Cu3S2Se (space group P-6m2) by PBEsol => volume per atom 17.4 Å3/atom
MgZn5O6 (space group Cm), +2.4% biaxial strain in the (001) plane by vdW-DF-cx => volume per atom 12.2 Å3/atom
AlGaO3 (space group R3c), uniaxially strained by +1% along [0001] by PBEsol (remark: doubtful) => mean transverse normal strain -0.204 %
TaMoS4, two-dimensional structure, biaxial in-plane strain ε = +0.8% by optB86b-vdW => vacuum work function 6.11 eV
TlTaS3 (space group Pnma) by HSE06@PBE => computed minimum direct energy gap 1.280 eV; vs measured: band gap = 0.78 eV (chain structure of edge-sharing double octahedra, powder, optical measurement)
YHF (space group F-43m) by rSCAN => DOS within ~0.2 eV of E_F 0.398 states/eV per atom, average v_F 4.502 10⁵ m/s
Cu6InSn (space group P4/mmm), biaxial ε_∥ = -1%, (001) plane by PBE => volume per atom 14.4 Å3/atom
In3GaP4 (space group P-4m2) by MACE-MPA-0+D3(BJ) (machine-learned potential) => volume per atom 24.5 Å3/atom
TiRuO3 (space group R3c), at 7.5 GPa by r²SCAN => conduction-band effective mass 1.29 mₑ
CdIn2GeO6 (space group P-6m2), at 2.5 GPa by PBEsol => DOS within ~0.2 eV of E_F 0.087 states/eV per atom
rhombohedral Bi2Se3, biaxially strained by +1.6% in the (0001) plane, cell otherwise fixed by PBEsol+D3(BJ) => energy relative to the unstrained structure 5.055 meV per atom, ⟨σ_∥⟩ (tension positive) 1.893 GPa
Ge3Si (space group P-6m2), uniaxially strained by +2% along [0001] by GFN1-xTB (tight binding) (remark: without LO-TO splitting) => highest optical phonon frequency at Γ 349 cm-1
NASICON-type RbSn2P3O12, uniaxially strained by +1.6% along [0001] by PBEsol (remark: doubtful) => harmonic average of the effective mass of holes over crystal directions 9.255 mₑ
α-WO3 (space group P4/nmm) by PET-OMAD-S (machine-learned potential) => polycrystalline shear modulus in the Voigt-Reuss-Hill approximation 94.80 GPa, E_VRH 240.5 GPa, C11 332.9 GPa, C12 195.0 GPa, C13 92.73 GPa, C33 214.8 GPa
LaSiGeNbO8 (space group I-4m2) by PBE => harmonic average of the effective mass of holes over crystal directions 1.198 mₑ
MnFe2Ni3 (space group Pmma), +1.5% uniaxial strain along [001], other dimensions held by MEAM (force field) => energy relative to the unstrained structure 2.158 meV per atom, axial stress under uniaxial loading (tensile positive) 3.926 GPa
hexagonal NbB2, uniaxially strained by -1% along [0001] by LDA => DOS within ~0.2 eV of E_F 0.329 states/eV per atom, average v_F 8.320 10⁵ m/s
Mg2Cd2P2BrCl (space group C2), uniaxially strained by +1% along [010] by PBE => volume per atom 29.0 Å3/atom
Ge3Sn (space group Cmmm) by r²SCAN => volume per atom 21.5 Å3/atom
WReS2Se2 (space group P3m1) by WC => DOS within ~0.4 eV of E_F 0.447 states/eV per atom, spin polarization near the Fermi level 6.72 %, largest local magnetic moment (spin contribution) 0.281 Bohr magnetons
MnP-type FeAs (space group Pnma), biaxial ε_∥ = +1.5%, (001) plane by PBEsol => largest Fe–ligand distance in the first coordination shell 2.453 Å, lattice strain Δd/d_0 of the (001) planes -1.176 %
VMoSe4 (space group P-6m2) by PBE => net spin moment 0.15 μB per atom
V5BO9 (space group Cmc21) by PBE+U => net spin moment 0.67 μB per atom
PdSb2 (space group Pa-3) by MACE-MPA-0 (machine-learned potential) (remark: without LO-TO splitting) => highest optical phonon frequency at Γ 177 cm-1